Simulation summary

| compound | space group | method | volume [Å^3/atom] | expt. |
|---|---|---|---|---|
| NdTaO4 (neodymium orthotantalate) | P2_1/c | DFT-r2SCAN | 14 | NdTaO4 (C2/c): volume = 13.06 Å³/atom (diffraction) |